Computed values

* CuIn0.5Ga0.5Se2 in I-42d, substitutionally disordered alloy: r2SCAN mean atomic volume 23.2 Å³ per atom
* CuRu2O6 in P42/mnm: r2SCAN mean atomic volume 10.4 Å³ per atom
* Cu0.746Rh0.254 in Fm-3m, substitutionally disordered alloy: r2SCAN mean atomic volume 12.2 Å³ per atom
* TiSi0.5B0.5 in Pnma, random alloy: r2SCAN mean atomic volume 12.7 Å³ per atom
* Pb0.25Rh0.75O2 in P42/mnm, random alloy: r2SCAN mean atomic volume 11.3 Å³ per atom
* SrTi(AsO4)2 in C2/m: r2SCAN mean atomic volume 13.9 Å³ per atom
* Ba0.75Sr0.25Cu2O2 in I41/amd, substitutionally disordered alloy: r2SCAN mean atomic volume 16.0 Å³ per atom
* C6H5Ag2BrO5S in P21/c: r2SCAN+rVV10 mean atomic volume 11.8 Å³ per atom [measured: volume = 12.79 Å³/atom (295 K, diffraction)]
* FeB4O7 in P21/m: r2SCAN+U mean atomic volume 7.7 Å³ per atom
* NbV0.25P0.75O5 in Pnma, substitutionally disordered alloy: r2SCAN mean atomic volume 14.7 Å³ per atom
* titanium triselenide (TiSe3) in P21/m: r2SCAN+rVV10 mean atomic volume 21.8 Å³ per atom
* Te4O9 in R-3: r2SCAN+rVV10 mean atomic volume 14.0 Å³ per atom [measured: volume = 13.97 Å³/atom (diffraction)]